We ran r2SCAN on Cu3ZrO4 (C2/m) and found that its calculated least direct gap is 0.74 eV.
Measurements on CrGeTe3 (layered van der Waals crystal, ferromagnetic, R-3) find an ordered moment of 3 μB (single crystal, for Cr, 10 K, magnetization). Measurements on CrGeTe3 (layered van der Waals honeycomb, R-3) find a saturation moment per atom of 0.6 μB (single crystal, 2 K, isothermal magnetization). We ran r2SCAN+rVV10 on orthorhombic CrGeTe3 (Fdd2, No. 43) and found that its largest atomic moment is 3.22 μB, its magnetisation is 0.25 T and its lead of parallel spins over the best other order is 19 meV per magnetic atom.
We ran the RPA on the bulk modulus (on r2SCAN's orbitals) on cubic Nb6WBi (Pm-3, No. 200) and found that its bulk modulus by the RPA is 185 GPa.
When LuY7Cu8Ge8 (P3m1) (no spin) is calculated with r2SCAN+rVV10, the shear modulus is 49.6 GPa and the Young's modulus is 125 GPa.
We ran r2SCAN on the (130) surface of Ta3BN (Cmcm) and found that its surface energy is 2.40 J/m².
When the (001) surface of Fe2AsP (P21/m) is calculated with PBEsol, the surface energy is 1.78 J/m².
We ran r2SCAN+U on monoclinic MnSi2B2O8 (P2_1/c, No. 14) and found that its bulk modulus is 120 GPa.
We ran r2SCAN on zinc blende MnSe (F-43m, No. 216) (remark: not an altermagnet) and found that its spin polarisation of a current along its best direction is 0.00 %, its largest altermagnetic splitting is 0.00 eV and its mean altermagnetic splitting is 0.000 eV.
We ran r2SCAN on Zr2SiN4 (P-4m2) and found that its volume is 11.9 Å³ per atom.
We ran r2SCAN+rVV10 on LiHgIn3Sb4 (P-43m) and found that its formation energy is -0.22 eV per atom.
We ran r2SCAN on monoclinic SrYO2 (C2/m, No. 12) and found that its volume is 19.2 Å³ per atom.
We ran r2SCAN on orthorhombic TaRhCu (Imm2, No. 44) and found that its magnetic moment is 0.00 μB per atom.
When tetragonal V6ZnSn (I4_1/amd, No. 141) is calculated with r2SCAN, the largest atomic moment is 1.90 μB and the magnetisation is 0.00 T.
We ran r2SCAN on tetragonal NaTiHg (P4/nmm, No. 129) and found that its magnetic moment is 0.00 μB per atom.
When cubic CuFe3O6 (Ia-3, No. 206) is calculated with r2SCAN+U, the formation energy is -1.37 eV per atom.
When rhombohedral Cu4CrSe5 (R3m, No. 160) is calculated with r2SCAN+rVV10, the density is 6.10 g/cm³, the energy above competing phases is 35 meV/atom, the cohesive energy is 3.71 eV/atom and the states at Fermi level is 0.54 per eV per atom.
When orthorhombic Lu2MnO4 (Cccm, No. 66) is calculated with r2SCAN+U, the magnetic moment is 0.00 μB per atom.
When triclinic Sc4Sn3O12 (P-1, No. 2) is calculated with r2SCAN+rVV10, the calculated least direct gap is 3.89 eV.
We ran r2SCAN on the (311) orthorhombic B4O3N2 surface (Fdd2, No. 43) (remark: may be polar) and found that its surface energy is 1.68 J/m².
We ran r2SCAN+rVV10 on orthorhombic LaSbTe3 (Cmcm, No. 63) and found that its formation energy is -0.96 eV per atom.
When orthorhombic LiAlB4C4 (Cmce, No. 64) is calculated with the RPA on formation and cohesion (on r2SCAN's orbitals), the cohesive energy by the RPA is 5.76 eV per atom and the formation energy by the RPA is -0.21 eV per atom.
When IrMoO5 (Cmc21) is calculated with r2SCAN+rVV10 (remark: the magnetic order is undecided), the magnetic moment is 0.10 μB per atom.
When Ta2ReOs3Al2 (Pn-3m) is calculated with r2SCAN, the formation energy is -0.55 eV per atom.
When tetragonal MnFeSn4 (P4/nbm, No. 125) is calculated with r2SCAN, the density is 8.08 g/cm³, the energy above competing phases is 83 meV/atom, the cohesive energy is 3.42 eV/atom and the states at Fermi level is 0.46 per eV per atom.
When tetragonal TaMoCrC (P4/nmm, No. 129) is calculated with r2SCAN, the volume is 13.1 Å³ per atom.
When rhombohedral Ni2O(OH)2 (R-3m, No. 166) is calculated with r2SCAN+U+rVV10, the shear modulus is 59 GPa and the Young's modulus is 147 GPa.
We ran r2SCAN+U on trigonal MnHfN2 (P3m1, No. 156) and found that its bulk modulus is 183 GPa.
When CuSi2O5 (P2/m) is calculated with r2SCAN+U+rVV10, the density is 3.63 g/cm³ and the energy above competing phases is 61 meV/atom.
Experimentally, YVO4 (I41/amd) has a band gap of 3.8 eV. We ran r2SCAN on YVO4 (Pbcn) (no spin) and found that its calculated band gap is 3.22 eV.
We ran PBEsol on Zr3Ta2N4 (P63/mmc) and found that its formation energy is -1.59 eV per atom.
We ran r2SCAN+U+rVV10 on delafossite CuInO2 (R-3m, No. 166) and found that its density is 6.44 g/cm³ and its energy above competing phases is 15 meV/atom.
Experimentally, NiTe (P63/mmc) has a density of 8.08 g/cm³ (NiAs type, powder, pycnometry) and a cohesive energy of 660 kJ/mol (heats of formation). We ran r2SCAN on hexagonal NiTe and found that its density is 8.47 g/cm³, its energy above competing phases is 47 meV/atom, its cohesive energy is 3.61 eV/atom and its states at Fermi level is 0.66 per eV per atom.